compound & symmetry & system & method & theoretical band gap [eV] & measured \\
\hline
tetragonal intermetallic ZrIr$_{2}$Fe & P4/mmm, no. 123 & - & LDA+SOC & 0.00 & - \\
orthorhombic B$_{2}$Se$_{2}$ClF & Amm2, no. 38 & - & MGGAC & 3.19 & - \\
orthorhombic intermetallic CsRbAuBi & Ama2, no. 40 & on the lattice of CsKAuBi & evGW0@PBEsol & 1.67 & - \\
rhombohedral hafnium tantalum vanadium nitride Hf$_{2}$TaV$_{3}$N$_{6}$ & R32, no. 155 & - & HSE06 & 0.00 & - \\
tetragonal Cu$_{2}$PS$_{4}$ & I-42m, no. 121 & +2.4% biaxial strain in the (001) plane & LDA & 0.00 & - \\
PtAgCu3 & R3m & on the lattice of NiAgCu3 & HSE06 & 0.00 & - \\
ScCu2GaO4 & P-3m1 & - & LDA & 1.06 & - \\
tetragonal HfAgLi$_{2}$NaS$_{4}$ & P-42m, no. 111 & - & evGW0@r²SCAN & 4.53 & - \\
La2C & P4/mmm & - & HSE06 & 0.00 & - \\
monoclinic ordered GeS$_{0.5}$Te$_{0.5}$ & Cm, no. 8 & +1.5% biaxial strain in the (100) plane & LDA (VWN) & 0.40 & - \\
trigonal Pb$_{6}$S$_{5}$Se & P-3m1, no. 164 & - & HSE06 & 0.83 & - \\
orthorhombic GeTe$_{2}$ & Fdd2, no. 43 & -3% biaxial strain in the (001) plane & HSE06 & 1.24 & GeTe2 (phase not stated): optical gap 0.7 eV (film, crystallised by annealing at 200 C, 100 nm thick, Tauc plot) \\
ZrV4W & F-43m & on the lattice of TiV4W & LDA & 0.00 & - \\
tetragonal intermetallic TaMo$_{5}$Rh$_{2}$ & P-4m2, no. 115 & - & HSE06 & 0.00 & - \\
Hf2ZrCN2 & Fmmm & - & HSE06 & 0.00 & - \\
rhombohedral SnPbSSe & R3m, no. 160 & at 1.5 GPa & r²SCAN+SOC & 0.00 & - \\
NaMgHgSb & F-43m & - & HSEsol & 0.49 & - \\
Ca3SiO & Imma & -2% biaxial strain in the (001) plane & SCAN0 & 1.19 & unstrained Ca3SiO (Imma): band gap 0.87 eV (powder, diffuse reflectance) \\
trigonal ordered Ge$_{0.75}$Si$_{0.25}$ & P3m1, no. 156 & +2% biaxial strain in the (0001) plane & HSE06 & 0.27 & - \\
orthorhombic In$_{5}$P$_{2}$As$_{2}$Sb & Imm2, no. 44 & - & HSE06 & 0.49 & - \\
tetragonal intermetallic TiNbCu$_{2}$ & P4/mmm, no. 123 & - & LDA & 0.00 & - \\
rhombohedral cadmium zinc tin oxide CdZn$_{3}$SnO$_{6}$ & R3m, no. 160 & - & vdW-DF2 & 0.00 & - \\
tetragonal SiC & P4$_{2}$/mnm, no. 136 & -3% uniaxial strain along [100], other dimensions held & evGW@r²SCAN & 3.22 & unstrained SiC (α, P63mc): band gap 2.99 eV (300 K) \\
CsRb2NbSe3Te & Cm & - & HSE06 & 2.63 & - \\